B1WC gives Ga2AlN2P in Imm2 (+1.5% biaxial strain in the (100) plane) a theoretical band gap of 0.8 eV.

HSE06 hybrid DFT predicts that LaTiPt2Ga in I-4m2 has a lowest zone-centre optic mode frequency (negative when imaginary) of 87.61 cm⁻¹.

r2SCAN meta-GGA gives Al6P5As in P-4m2 (-1.6% uniaxial strain along [001]) an E_strained − E_unstrained of 1.501 meV per atom and a uniaxial tensile stress (negative in compression) of -1.409 GPa.

r2SCAN meta-GGA gives Ag2ZnSiO4 in Pc a V/N of 13 Å³/atom. Experimentally, it has a volume of 12.98 Å³/atom (diffraction).

vdW-DF3-opt1 gives L12 Pd3Sn in Pm-3m (+2% biaxial strain in the (110) plane) an E_strained − E_unstrained of 9.923 meV per atom and a ⟨σ_∥⟩ (tension positive) of 5.200 GPa.

PET-MAD-S 1.6 (machine-learned potential) predicts that CsK3GaI5 in P1 has a V/N of 46 Å³/atom.

PET-MAD-S 1.6 (machine-learned potential) gives AuAgBr6 in R-3 an enthalpy of formation of -0.3 eV per atom.

r2SCAN meta-GGA predicts that Hf2Pd3Ag in P4mm (+0.5% uniaxial strain along [001]) has a lattice constant a of 3.440 Å, a unit-cell parameter c of 8.739 Å, a crystallographic density D_x of 12.59 g/cm3, an avg. NN distance r_NN of 2.791 Å, a minimum first-shell distance around Hf of 2.743 Å and a longest center-to-vertex distance in the Hf coordination polyhedron of 3.068 Å.

MS-PBEl gives w-boron arsenide an enthalpy of formation of -0.1 eV per atom.

r²SCAN+D3(BJ) gives wurtzite boron phosphide an average electronic part of the relative permittivity of 8.674 and a mean long-wavelength refractive index of 2.945. Experimentally, BP (zincblende, F-43m) has an electronic permittivity of 8.6 and a refractive index of 3.1 (300 K).

r²SCAN+rVV10 predicts that Sn2PtWS3Se5 in Pm (remark: doubtful: it relaxed to a cell whose proportions differ from the given one's by over 8%) has a bulk modulus B of 33 GPa.

DFT (PBEsol) predicts that TaNb3Pd8 in C2/m has an enthalpy of formation of -0.5 eV per atom.

PET-OMAD-S (machine-learned potential) predicts that CsTlCu2Cl4 in I222 has a Hill shear modulus of 2.66 GPa, a VRH-averaged elastic modulus E of 7.34 GPa, a Poisson's ratio from the Hill-averaged bulk and shear moduli of 0.380, an isotropic aggregate V_P of 1.795 km/s, a S-wave velocity of the polycrystalline material of 0.789 km/s and a Debye temperature from elastic wave velocities of 85.90 K.

r2SCAN meta-GGA gives RuZnGa2 in P4/mmm (remark: doubtful: it relaxed to a cell whose proportions differ from the given one's by over 8%) an enthalpy of formation of -0.1 eV per atom.

DFT (PBEsol) gives Sc4HfTiIr6 in C2/m (+1% biaxial strain in the (100) plane) a lowest zone-centre optic mode frequency (negative when imaginary) of 58.12 cm⁻¹.

r²SCAN+D4 gives Cd2AlBiO6 in R3 (on the lattice of Mg2AlBiO6) an average electronic part of the relative permittivity of 4.569 and a mean long-wavelength refractive index of 2.138.